Te2P2Se (C2/m) / LDA / cell volume per atom 23.4 Å3/atom
VTiP (Pmmn) / MACE-MPA-0 (machine-learned potential) (remark: doubtful) / cell volume per atom 13.2 Å3/atom
ordered Sc0.5Al0.5N (R-3m), pressure: 10 GPa / PBE0 / cell volume per atom 9.4 Å3/atom
In2ZnCu (P6_3/mmc) / HSEsol / cell volume per atom 19.4 Å3/atom
Zn5S2SeTe2 (Cm), +1% biaxial strain in the (001) plane / SevenNet-0 (machine-learned potential) / cell volume per atom 24.6 Å3/atom
TaHfCa2N4 (P2/m) / HSE06 / cell volume per atom 12.4 Å3/atom
InV4C2As (P-6m2) / HSE12s / cell volume per atom 12.1 Å3/atom
AlRbS2 (Ama2) / r2SCAN / cell volume per atom 31.8 Å3/atom
VMg4PAs6 (Cm) / MS-PBEl / cell volume per atom 25.3 Å3/atom
TaRuFe4 (F-43m) / TM / cell volume per atom 12.3 Å3/atom
Mg4Au (I4/mmm) / AM05 / cell volume per atom 19.9 Å3/atom
GaBr2I (P-1), pressure: 6 GPa / r²SCAN+D3(BJ) / cell volume per atom 27.2 Å3/atom
CuAg2Mo2 (I4mm), under uniaxial strain of +0.8% in the [001] direction / vdW-DF-cx / cell volume per atom 15.1 Å3/atom
PtTiSSe3 (Pm) / BEEF-vdW / cell volume per atom 23.2 Å3/atom
CuRh4 (I4/m) / r2SCAN / cell volume per atom 13.4 Å3/atom
rock-salt aluminum arsenide (Fm-3m) / r2SCAN / cell volume per atom 18.2 Å3/atom; vs expt.: AlAs (F-43m): volume = 22.67 Å³/atom (diffraction)